Computed values

Q: What does vdW-DF-cx give for Nb3MoS8 in P-6m2?
A: The mean atomic volume is 18.8 Å³/atom.

Q: What does PET-OMAD-S (machine-learned potential) give for BeLa3PS4 in P-43m (under biaxial strain of -2% in the (001) plane)?
A: The mean atomic volume is 24.4 Å³/atom.

Task: estimate the r²SCAN result for L12 Au3Cu (under biaxial strain of +1.5% in the (001) plane).
Answer: mean atomic volume 16.3 Å³/atom
Measurements on unstrained Au3Cu (Pm-3m) find a volume of 15.58 Å³/atom (diffraction).

Task: estimate the PBEsol result for Sn3SiGe2 in Imm2 (under biaxial strain of +2% in the (001) plane).
Answer: mean atomic volume 28.5 Å³/atom